Computed values

1T-HfS2 in P-3m1
functional: HSE06@PBE
computed E$_{gap}$: 1.7 eV
measured: band gap = 2.0 eV (1T layered)

Bi$_{4}$S$_{3}$Te$_{3}$, iodine incorporated on the sulfur sublattice (I$_{\mathrm{S}}$) (3-fold site) in a sheet, 1 of 6 replaced
functional: DFT-PBEsol
remark: doubtful
E$_{vac}$ − E$_{F}$: 4.6 eV

Ti$_{2}$ZrHfO$_{8}$ in Pm
functional: MACE-MPA-0 (machine-learned potential)
atomic volume: 11 Å^3/atom

Pd4Al3Ge in R3
functional: DFT-PBEsol
remark: doubtful
density of electronic states g(E) within roughly 0.4 eV on either side of the Fermi level: 0.219 states/eV per atom

Mg2CdO3 in I4/mmm, neutral Cd vacancy, 30-atom cell
functional: DFT-PBEsol
remark: doubtful: the moment doesn't fit the electron count, so bands are partly filled on this k-mesh
net magnetic moment of the simulation cell (spin only): 0.964 Bohr magnetons
maximum local spin moment: 0.108 Bohr magnetons

GaScN$_{2}$(11$\bar{2}$0) in P3m1, slab thickness = 8.4 Å
functional: DFT-PBEsol
valence band maximum below the vacuum level: 4.4 eV

BiGeSbTe4 in P2/m
functional: rev-vdW-DF2
average electron effective mass: 0.12 m_e

CdZnO$_{2}$(110) in P4/mmm, slab thickness = 9.0 Å
functional: LDA+U
density of electronic states g(E) within roughly 0.2 eV on either side of the Fermi level: 0.073 states/eV per atom

K in Im-3m
functional: LAK
density of electronic states g(E) within roughly 0.4 eV on either side of the Fermi level: 0.731 states/eV per atom

Zn$_{2}$SSe in P3m1
functional: DFT-r2SCAN
lattice parameter a: 3.901 angstrom
length of lattice vector c: 6.409 angstrom

Zr$_{4}$CN$_{3}$ in R$\bar{3}$m, oxygen incorporated on the nitrogen sublattice (O$_{\mathrm{N}}$) (site 2 of 2), doped with 8.33% oxygen
functional: AM05
remark: doubtful: the k-mesh, or the interpolation on it, may be too coarse
density of electronic states g(E) within roughly 0.4 eV on either side of the Fermi level: 0.288 states/eV per atom

Hg$_{2}$AsI(11$\bar{2}$0) in R3m, slab thickness = 4.5 Å
functional: DFT-PBEsol
E$_{vac}$ − E$_{CBM}$: 3.6 eV

epsilon-InSe, germanium incorporated on the indium sublattice (Ge$_{\mathrm{In}}$) (site 2 of 2), 1-in-16 doping, with +1.5% equibiaxial strain parallel to (0001)
functional: PBEsol+D3(BJ)
remark: doubtful: the moment doesn't fit the electron count, so bands are partly filled on this k-mesh
net magnetic moment of the simulation cell (spin only): 0.744 Bohr magnetons
maximum local spin moment: 0.095 Bohr magnetons

Zn$_{3}$Mg$_{2}$Te$_{5}$ in R3m
functional: HSE06+D3(BJ)-ATM
computed E$_{gap}$: 2.4 eV

alpha-Al$_{2}$O$_{3}$ in R$\bar{3}$c
functional: PW91
computed direct band gap: 6.121 eV
measured: band gap = 8.8 eV (α, 300 K)

AlIn$_{5}$As$_{6}$ in P3m1
functional: DFT-r2SCAN
computed max. energy gap near E$_{F}$: 0.587 eV
computed energy gap between occupied and unoccupied states: 0.587 eV

Zn$_{5}$MgO$_{6}$ in Cm, neutral vacancy on the oxygen sublattice (V$_{\mathrm{O}}$) (site 6 of 6), cell size N$_{atoms}$ = 36
functional: DFT-HSE06
computed max. energy gap near E$_{F}$: 2.859 eV
computed energy gap between occupied and unoccupied states: 2.859 eV

PdCoTe$_{4}$ in P2/m, neutral vacancy on the palladium sublattice (V$_{\mathrm{Pd}}$), cell size N$_{atoms}$ = 24
functional: DFT (LDA)
density of electronic states g(E) within roughly 0.4 eV on either side of the Fermi level: 0.524 states/eV per atom

CuAu-ordered InGaSb2 in P-4m2
functional: PBE+D3(BJ)
bulk modulus B: 45 GPa

PtPdTe$_{2}$ in P$\bar{3}$m1, neutral tellurium-on-platinum antisite defect (Te$_{\mathrm{Pt}}$), 36 atoms per supercell, pure elements as reference
functional: DFT-PBE
remark: doubtful: it includes the strain energy of another functional's geometry
formation energy E$_{f}$: 2.6 eV

Be$_{2}$CaAs$_{2}$(11$\bar{2}$0) in P$\bar{3}$m1, slab thickness = 5.8 Å
functional: WC
E$_{vac}$ − E$_{CBM}$: 3.1 eV

AlB2P2As in Imm2, (010) surface, 6.9 Å film
functional: DFT-PBEsol
computed E$_{gap}$: 0.0 eV

ReAgLiI$_{6}$ in R3
functional: rev-vdW-DF2
computed E$_{gap}$: 0.2 eV

RbCsSiBrI$_{5}$(010) in Imm2, slab thickness = 7.9 Å
functional: DFT (LDA)
remark: doubtful: it includes the strain energy of another functional's geometry
specific surface energy: 0.1 J/m²